Calculated properties

compound  symmetry  case  theory  remark  result  observed
β-LaSc$_{3}$B$_{4}$O$_{12}$  -  -  revTPSS  doubtful  m$_{e}$* 4.33 m0  -
HfGeSi$_{4}$N$_{8}$  R3m  (10$\bar{1}$0) biaxial strain, ε = -1%  DFT-r2SCAN  -  harmonic average of the effective mass of holes over crystal directions 0.680 m0  -
tetragonal YOCl  -  -  DFT-PBE  -  mean atomic volume 17 Å^3/atom  volume 16.75 Å³/atom (diffraction)
Sn$_{6}$SSe$_{3}$Te$_{2}$  C2/m  -  DFT (LDA)  -  formation energy per atom -0.3 eV per atom  -
hcp Zn  P6$_{3}$/mmc  (11$\bar{2}$0) biaxial strain, ε = +2.25%  DFT (LDA)  without LO-TO splitting  highest phonon wavenumber at q = 0 (without LO–TO splitting) 142 cm^-1  unstrained Zn (hcp, P63/mmc): highest zone-centre phonon 4.57 THz (80 K, Γ3+ mode)
Fe$_{2}$PtCo  Pmmm  -  EAM (force field)  -  isotropic shear modulus μ (Hill approximation) 40.34 GPa; Young's modulus (Voigt–Reuss–Hill average) 112.1 GPa  -
AgGaSeS  I2$_{1}$2$_{1}$2$_{1}$  -  LAK  -  mean atomic volume 24 Å^3/atom  -
2H-AlN  -  -  PBEsol+D3  -  lowest zone-center optical phonon frequency (negative if imaginary) 236.4 cm^-1  -
GeSb$_{2}$S$_{4}$  -  2D sheet  DFT-PBE  doubtful  electron affinity χ 5.0 eV  -
ScBN2  Cm  -  DFT-PBE  -  formation energy per atom -0.7 eV per atom  -
GeSb$_{2}$Se$_{2}$Te$_{2}$  R3m  -  DFT-r2SCAN  doubtful: the gap is so narrow that the bands may be inverted  harmonic average of the effective mass of holes over crystal directions 0.078 m0  -
SnPt$_{4}$Se$_{10}$  -  2D sheet, +2% equibiaxial in-plane strain  DFT-PBE  -  electron affinity χ 4.4 eV  -
ordered Ga$_{0.5}$Al$_{0.5}$Sb$_{0.375}$As$_{0.625}$  Pm  -  MACE-MPA-0 (machine-learned potential)  -  mean atomic volume 26 Å^3/atom  -
BiSbSTe$_{2}$  Cm  (100) biaxial strain, ε = +0.8%  PBE+D3(BJ)  -  total energy per atom referenced to zero strain 0.841 meV/atom; ⟨σ$_{∥}$⟩ (tension positive) 0.574 GPa  -
Al$_{2}$AsBi  P3m1  -  PBE0  -  computed bandgap energy 0.9 eV  -
LuGa$_{2}$AlS$_{6}$  R3  -  SevenNet-l3i5+D3(BJ) (machine-learned potential)  -  mean atomic volume 19 Å^3/atom  -
Sr2RuSnO6  I4/m, #87  -  LDA (VWN)  -  DOS near E$_{F}$ (about ±0.2 eV) 0.503 states/eV per atom; spin polarization ratio near the Fermi energy -95.69 %; maximum atom-resolved spin moment 1.189 Bohr magnetons  -
Al$_{3}$NPAs  P3m1  (0001) biaxial strain, ε = -1.6%  DFT (LDA)  -  computed bandgap energy 0.0 eV  -
LaGdCuO$_{4}$  I4mm  (001) biaxial strain, ε = -1.5%  DFT-PBE  doubtful  DOS near E$_{F}$ (about ±0.2 eV) 0.107 states/eV per atom; spin polarization ratio near the Fermi energy 6.50 %  -
defect chalcopyrite HgIn$_{2}$Se$_{4}$  -  (001) biaxial strain, ε = +1.5%  PET-MAD-S 1.6 (machine-learned potential)  -  lowest zone-center optical phonon frequency (negative if imaginary) 40.32 cm^-1  -
AgCuBr2  P3m1  -  DFT-PBEsol  -  formation energy per atom -0.3 eV per atom  -
Ti$_{3}$CN$_{2}$  P$\bar{3}$m1  (0001) biaxial strain, ε = +0.5%  GFN1-xTB (tight binding)  -  total energy per atom referenced to zero strain 0.709 meV/atom; ⟨σ$_{∥}$⟩ (tension positive) 2.132 GPa  -
BaPbZrNbO$_{6}$  P4mm  P = 5 GPa  DFT-r2SCAN  -  lattice parameter along the a axis 4.094 angstrom; length of lattice vector c 8.199 angstrom; ρ$_{calc}$ 7.547 g/cc; mean distance to the closest neighbouring atom 2.196 angstrom  -
W4Mo3  Fmm2  -1% uniaxial strain along [010]  DFT-PBEsol  -  mean atomic volume 16 Å^3/atom  -